C3H6ClNO (P21/c): calculated and measured properties

### Volume
| source | value | notes |
|---|---|---|
| r2SCAN+rVV10 | 9.76 Å³/atom | calculated |
| expt. | 10.09 Å³/atom | 173 K, diffraction |
| expt. | 10.53 Å³/atom | 296 K, diffraction |